Compound & Symmetry & experiment & Functional & Remark & Result \\
\hline
MnCr2Se4 & C2/m & - & r2SCAN meta-GGA & - & maximum on-site magnetic moment 4.30 μB; magnetization 0.00 T; energy by which FM order is favored over the best competing order -8 meV per magnetic atom \\
Mo11Cr5 & Pm & - & r2SCAN meta-GGA & - & maximum on-site magnetic moment 2.14 μB; magnetization 0.01 T; unsigned degree of spin polarisation at E$_F$ 2 %; energy by which FM order is favored over the best competing order -163 meV per magnetic atom \\
MnFe$_2$Cl$_8$ & C2/m, No. 12 & - & r2SCAN+U+rVV10 & - & maximum on-site magnetic moment 4.45 μB; magnetization 0.00 T; energy by which FM order is favored over the best competing order -52 meV per magnetic atom \\
Th5CoSb3 & P63/mcm & - & r2SCAN+rVV10 & the magnetic order is undecided & maximum on-site magnetic moment 0.71 μB; magnetization 0.00 T; unsigned degree of spin polarisation at E$_F$ 0.00 %; energy by which FM order is favored over the best competing order -3 meV per magnetic atom \\
In3CrO6 & R-3 & - & r2SCAN meta-GGA & the magnetic order is undecided & maximum on-site magnetic moment 2.45 μB; magnetization 0.00 T; energy by which FM order is favored over the best competing order -2 meV per magnetic atom \\
Ba$_2$CoO$_4$ & P2$_1$/c, No. 14 & ordered moment = 2.69 μB (monoclinic, single crystal, for Co, 5 K, single-crystal neutron diffraction) & r2SCAN+U & - & maximum on-site magnetic moment 2.94 μB; magnetization 0.00 T; energy by which FM order is favored over the best competing order -9 meV per magnetic atom \\
BaLa$_8$Ir$_5$ & C2/m, No. 12 & - & r2SCAN meta-GGA & the magnetic order is undecided & maximum on-site magnetic moment 0.09 μB; magnetization 0.01 T; unsigned degree of spin polarisation at E$_F$ 0.00 % \\
Mg$_5$NiO$_6$ & C2/m, No. 12 & - & r2SCAN meta-GGA & - & maximum on-site magnetic moment 1.64 μB; magnetization 0.00 T; energy by which FM order is favored over the best competing order -1 meV per magnetic atom \\
Cr2TcS4 & C2/m & - & r2SCAN meta-GGA & the magnetic order is undecided & maximum on-site magnetic moment 2.66 μB; magnetization 0.00 T; energy by which FM order is favored over the best competing order -1 meV per magnetic atom \\
FeGe$_3$ & P-1, No. 2 & - & r2SCAN meta-GGA & - & maximum on-site magnetic moment 1.19 μB; magnetization 0.00 T; unsigned degree of spin polarisation at E$_F$ 0.00 %; energy by which FM order is favored over the best competing order -32 meV per magnetic atom \\
Fe$_5$Zn$_4$ & I4/mmm, No. 139 & - & r2SCAN meta-GGA & - & maximum on-site magnetic moment 2.81 μB; magnetization 1.35 T; unsigned degree of spin polarisation at E$_F$ 42 %; energy by which FM order is favored over the best competing order 97 meV per magnetic atom \\
CuMgV$_2$O$_7$ & Cc, No. 9 & - & r2SCAN+U & - & maximum on-site magnetic moment 0.67 μB; magnetization 0.00 T; energy by which FM order is favored over the best competing order -5 meV per magnetic atom \\